Computed values

[DFT (PBE)] MnZn4S5 in P3m1: length of lattice vector a = 3.870 Å, lattice parameter c = 31.77 Å, mass per unit volume = 3.841 g/cm³, avg. NN distance r_NN = 2.367 Å, d_min(Mn–first shell) = 2.407 Å, longest Mn–X distance (X = first-shell neighbor) = 2.411 Å
[r2SCAN meta-GGA] AsCrO4 in I-4, No. 82, lattice fixed to that of AlAsO4: D(E) averaged from about 0.2 eV below to about 0.2 eV above E_F = 0.751 states/eV per atom, spin polarization near the Fermi level = 100 %, maximum spin magnetic moment on a single atom = 2.326 Bohr magnetons
[rev-vdW-DF2] hexagonal GeSb2Te4 in R-3m, No. 166, lattice fixed to that of SnSb2Te4: avg. NN distance r_NN = 3.038 Å, mean distance d_avg of the 6 nearest atoms from the Ge site = 3.034 Å
[WC] CNTiW in P-3m1, No. 164, (0001) plane strained biaxially by +1.5%, remaining dimensions unchanged (remark: doubtful: it includes the strain energy of another functional's geometry): ΔE vs. the undeformed cell = 4.072 meV/atom
[DFT (PBE)] Ga4PSb3 in Amm2, No. 38: average volume per atom = 27.6 A^3/atom
[MACE-MPA-0+D3(BJ) (machine-learned potential)] Cs2NbO6Ta in P4/mmm, No. 123: wavenumber of the lowest-lying optical phonon at the Brillouin zone centre (negative if imaginary) = -315.7 cm^-1
[PBE+D3(BJ)] CdHgI4 in P-4m2, No. 115, -1.5% (001) biaxial strain: theoretical direct band gap = 1.489 eV
[SevenNet-0 (machine-learned potential)] CdCuSSe in R3m, No. 160: formation enthalpy = -0.18 eV per atom
[GFN1-xTB (tight binding)] W4SSe7 in P3m1, -3% uniaxial strain along [11-20], other dimensions held: theoretical energy band gap = 1.01 eV
[PET-OMat-S (machine-learned potential)] InGaN2 in Pmc21: average volume per atom = 13.8 A^3/atom
[DFT (PBEsol)] Ga3Hf3Ti2 in P63/mcm, No. 193: magnetic moment = 0.08 μB/atom
[HSE06@PBE] cubic BaZrO3 in Pm-3m, +3% biaxial strain in the (001) plane: theoretical direct band gap = 5.008 eV; vs observed: unstrained BaZrO3 (cubic perovskite, Pm-3m): smallest direct gap = 4.89 eV (UV-visible transmittance)
[GW (G₀W₀@PBE)] SnGeO4 in Cmmm, -1% biaxial strain in the (001) plane: theoretical direct band gap = 2.791 eV
[PBE+D3] AlGaSb2 in R3m, No. 160, (0001) plane strained biaxially by +1.5%, remaining dimensions unchanged (remark: doubtful: the gap is so narrow that the bands may be crossed or inverted): theoretical direct band gap = 0.073 eV
[PET-OMat-S (machine-learned potential)] Al2CNSc6 in Fm-3m, No. 225: formation enthalpy = -0.87 eV per atom
[MACE-MPA-0 (machine-learned potential)] O6Si2Sn in C222, No. 21, -1.6% (001) biaxial strain: average volume per atom = 16.3 A^3/atom
[r2SCAN meta-GGA] C2Ge7Sn3 in Cm, No. 8: length of lattice vector a = 14.42 Å, cell parameter along the b axis = 3.883 Å, lattice parameter c = 9.545 Å, mass per unit volume = 5.745 g/cm³, avg. NN distance r_NN = 2.287 Å, conventional unit cell angle β = 106.0 °
[AM05] pyrochlore O7Pb2Ta2, at 3 GPa: conduction-band effective mass = 0.98 m₀
[GFN1-xTB (tight binding)] MoSSe3W in P3m1, No. 156, -1% (0001) biaxial strain: average volume per atom = 18.4 A^3/atom
[DFT (PBEsol)] GeLi4P4Si in Amm2, No. 38, lattice fixed to that of Li4PbSiP4: avg. NN distance r_NN = 2.417 Å, mean distance d_avg of the 7 nearest atoms from the Ge site = 2.851 Å
[PBE+D2] Ag: average volume per atom = 17.6 A^3/atom; vs observed: volume = 17.05 Å³/atom (293 K, diffraction)
[GFN1-xTB (tight binding)] modified-fluorite O2Ru, at 3 GPa: average volume per atom = 9.6 A^3/atom; vs observed: O2Ru (P42/mnm) at ambient pressure: volume = 10.45 Å³/atom (diffraction)
[DFT (PBEsol)] WC-type MoP, at 3 GPa: average volume per atom = 14.0 A^3/atom; vs observed: MoP (P-6m2) at ambient pressure: volume = 14.35 Å³/atom (diffraction)
[DFT (PBEsol)] double perovskite MgO6Pb2Te in Fm-3m, No. 225, (001) plane strained biaxially by +1.5%, remaining dimensions unchanged: conduction-band effective mass = 0.46 m₀
[SCAN] Cr3GaP in Pm-3m, No. 221: magnetic moment = 1.72 μB/atom
[DFT (PBE)] orthorhombic BaO3Ti, +4.5% axial strain along [100] at fixed cross-section: ΔE vs. the undeformed cell = 18.31 meV/atom, uniaxial stress (tension positive) = 9.408 GPa
[DFT (PBE)] HfSi2Ti in P21/m, No. 11, +3% (100) biaxial strain: D(E) averaged from about 0.2 eV below to about 0.2 eV above E_F = 0.301 states/eV per atom, ΔE vs. the undeformed cell = 25.03 meV/atom, average in-plane normal stress (+ tensile, − compressive) = 8.026 GPa
[LAK] Ba2Ag2CS in P-6m2 (remark: doubtful: it includes the strain energy of another functional's geometry): formation enthalpy = -0.08 eV per atom
[MACE-MPA-0 (machine-learned potential)] BiO3Ru in R3m, No. 160: single-crystal elastic constant C44 = 45.20 GPa, Poisson's ratio (Hill) = 0.338, polycrystalline longitudinal sound velocity = 4.445 km s⁻¹, S-wave velocity of the polycrystalline material = 2.200 km s⁻¹, θ_D^el = 309.0 K
[DFT (PBEsol)] LaAlGe in I41md, -0.75% uniaxial strain along [110] (remark: doubtful): D(E) averaged from about 0.2 eV below to about 0.2 eV above E_F = 0.214 states/eV per atom
[PW91] V3RuCo2Si3 in Imm2, +2.4% biaxial strain in the (001) plane: D(E) averaged from about 0.2 eV below to about 0.2 eV above E_F = 0.555 states/eV per atom
[r2SCAN meta-GGA] AsRu2S in Pmm2, No. 25: D(E) averaged from about 0.2 eV below to about 0.2 eV above E_F = 0.486 states/eV per atom, average band velocity magnitude at E_F = 3.696 10⁵ m/s